compound	space group	observed	functional	result
C4H12Cl4S2Zr	Cc	volume 14.42 Å³/atom (120 K, diffraction)	r²SCAN+rVV10	volume 14.1 Å³ per atom
NiCrSbO6	P4_2nm, #102	-	r²SCAN+U	sizes of spin moments (with spin-orbit coupling, Ni) 1.59 μB; sizes of spin moments (with spin-orbit coupling, Cr) 1.26 μB
CoPdAs	P4/nmm, #129	-	HSE06	calculated band gap 0.00 eV
MgNiIr2B	P4/mmm, #123	-	r2SCAN	site moments (Ni) 0.59 μB; site moments (Ir) 0.18 μB
Ti3Ga	Pm-3n, #223	-	r2SCAN	magnetic moment 0.00 μB per atom
Sc3PtGe3	C2/m, #12	-	r2SCAN	states at the Fermi level 0.42 per eV per atom
Li(O2)4	P2/m	-	HSE06	sizes of the largest moments within atomic spheres (O) 0.54 μB
CoTiF6	R-3, #148	-	r²SCAN+U	electron effective mass 42.00 electron masses